hcp Zn, pressure: 8 GPa
functional: PBEsol
lattice parameter along the a axis: 2.545 Å
cell parameter along the c axis: 4.723 Å
mass density: 8.196 g/cc
average nearest-neighbor distance: 2.545 Å
minimum distance from Zn to its nearest neighbors: 2.545 Å
longest Zn bond length in the first coordination shell: 2.781 Å
lab value: Zn (hcp, P63/mmc) at ambient pressure: a = 2.66, c = 4.96 Å, density = 7133 kg/m³ (298 K)

ordered Zr$_{0.25}$Ti$_{0.75}$N [Pm$\bar{3}$m]
functional: PBEsol
lattice parameter along the a axis: 4.314 Å
mass density: 6.017 g/cc
average nearest-neighbor distance: 2.157 Å

ceria (CeO$_{2}$), -2% [111] uniaxial strain
functional: PBEsol
lattice parameter along the a axis: 5.389 Å
mass density: 7.307 g/cc
average nearest-neighbor distance: 2.297 Å
minimum distance from Ce to its nearest neighbors: 2.297 Å
longest Ce bond length in the first coordination shell: 2.346 Å
average lateral strain: 0.753 %
lab value: unstrained CeO2 (cerianite, Fm-3m): a = 5.411 Å; unstrained CeO2 (fluorite, Fm-3m): density = 7.13 g/cm³

GaBP$_{2}$ [P$\bar{4}$m2]
functional: PBEsol
lattice parameter along the a axis: 3.472 Å
cell parameter along the c axis: 5.135 Å
mass density: 3.821 g/cc
average nearest-neighbor distance: 2.103 Å
minimum distance from B to its nearest neighbors: 2.041 Å
longest B bond length in the first coordination shell: 2.041 Å

PbFCl-type BaFI
functional: PBEsol
lattice parameter along the a axis: 4.613 Å
cell parameter along the c axis: 7.897 Å
mass density: 5.598 g/cc
average nearest-neighbor distance: 2.969 Å
lab value: a = 4.66 Å (PbFCl type); BaFI (P4/nmm): density = 5.45 g/cm³ (Eu-doped)

TaVC [P3m1]
functional: r2SCAN
lattice parameter along the a axis: 3.010 Å
cell parameter along the c axis: 4.723 Å
mass density: 10.93 g/cc
average nearest-neighbor distance: 2.089 Å

otavite (CdCO$_{3}$), +1.5% [0001] uniaxial strain
functional: PBEsol
lattice parameter along the a axis: 4.931 Å
cell parameter along the c axis: 16.46 Å
mass density: 4.955 g/cc
average nearest-neighbor distance: 1.493 Å
minimum distance from Cd to its nearest neighbors: 2.299 Å
longest Cd bond length in the first coordination shell: 2.299 Å
lab value: unstrained CdCO3 (G0_1 type, R-3c): a = 4.96, c = 16.33 Å; unstrained CdCO3 (otavite, R-3c): density = 4.96 g/cm³ (synthetic)

hcp Y, (0001) plane strained biaxially by +1.5%
functional: PBEsol
lattice parameter along the a axis: 3.652 Å
cell parameter along the c axis: 5.550 Å
mass density: 4.607 g/cc
average nearest-neighbor distance: 3.485 Å
minimum distance from Y to its nearest neighbors: 3.485 Å
longest Y bond length in the first coordination shell: 3.652 Å
lab value: unstrained Y (hcp, P63/mmc): density = 4.478 g/cm³ (298 K); unstrained Y (hexagonal, P63/mmc): a = 3.65, c = 5.73 Å

ordered Ga$_{0.5}$Al$_{0.5}$N [P4/mmm], -1.5% [110] uniaxial strain
functional: PBEsol
lattice parameter along the a axis: 2.913 Å
cell parameter along the c axis: 4.164 Å
mass density: 5.861 g/cc
average nearest-neighbor distance: 2.040 Å
minimum distance from Ga to its nearest neighbors: 2.040 Å
longest Ga bond length in the first coordination shell: 2.082 Å

marcasite FeS2 [Pnnm], at 15 GPa
functional: PBEsol
lattice parameter along the a axis: 4.254 Å
unit-cell parameter b: 5.221 Å
cell parameter along the c axis: 3.268 Å
mass density: 5.489 g/cc
average nearest-neighbor distance: 2.142 Å
minimum distance from Fe to its nearest neighbors: 2.142 Å
lab value: FeS2 (Pnnm): a = 4.445, b = 5.425, c = 3.386 Å (diffraction, on the paper's own axes); FeS2 (marcasite, Pnnm) at ambient pressure: density = 4.87 g/cm³ (298 K)

rutile-type SiO$_{2}$, pressure: 2 GPa
functional: PBEsol
lattice parameter along the a axis: 4.185 Å
cell parameter along the c axis: 2.676 Å
mass density: 4.258 g/cc
average nearest-neighbor distance: 1.764 Å
minimum distance from Si to its nearest neighbors: 1.764 Å
longest Si bond length in the first coordination shell: 1.810 Å
lab value: SiO2 (stishovite, P42/mnm) at ambient pressure: a = 4.178 Å (296 K, X-ray diffraction), density = 4.28 g/cm³ (298 K, crystallographic)

niningerite (MgS), pressure: 10 GPa
functional: PBEsol
lattice parameter along the a axis: 5.004 Å
mass density: 2.987 g/cc
average nearest-neighbor distance: 2.502 Å
minimum distance from Mg to its nearest neighbors: 2.502 Å
longest Mg bond length in the first coordination shell: 2.502 Å
relative volume change: -9.752 %
lab value: MgS (cubic, Fm-3m) at ambient pressure: a = 5.2 Å (298 K), density = 2.68 g/cm³ (298 K)